How well do first-principles methods describe BaWTeO5F2 (P21/c)?

### Volume
| source | value | notes |
|---|---|---|
| experiment | 15.17 Å³/atom | 293 K, diffraction |
| r²SCAN | 15.27 Å³/atom | calculated |
| r2SCAN+rVV10 | 14.8 Å³/atom | calculated |